DFT results

Calculations on Mo3N4W (No. 12) (ε_biax = +2.4% in the (100) plane) with PBEsol yield a volume per atom of 10.2 A^3/atom. With PET-MAD-S 1.6 (machine-learned potential), we obtain for HfN3TiZr (No. 156) a volume per atom of 11.1 A^3/atom. In the lab, unstrained CdF2 (Fm-3m) shows a volume of 13.03 Å³/atom (diffraction). Calculations on fluorite CdF2 (Fm-3m) (-1.2% biaxial strain in the (001) plane) with MACE-MPA-0 (machine-learned potential) yield a volume per atom of 13.6 A^3/atom. Calculations on CHfNTi3 (No. 38) (-3% uniaxial deformation along [100]) with PET-OMAD-S (machine-learned potential) yield a volume per atom of 13.0 A^3/atom. Calculations on AlInN2 (No. 156) with PET-OMat-S+D3(BJ) (machine-learned potential) yield a volume per atom of 13.0 A^3/atom. With PBEsol, we obtain for PbSn4S5 (I4/mmm) (-0.75% biaxial strain in the (001) plane) a volume per atom of 23.8 A^3/atom. Measurements on unstrained AlPO4 (P3221) find a volume of 12.88 Å³/atom (298 K, diffraction). Calculations on aluminum phosphate (No. 82) (+2.4% uniaxial deformation along [110]) with MACE-MPA-0 (machine-learned potential) yield a volume per atom of 16.7 A^3/atom. Calculations on AlRu8Ta3 (No. 160) with PBEsol yield a volume per atom of 15.0 A^3/atom.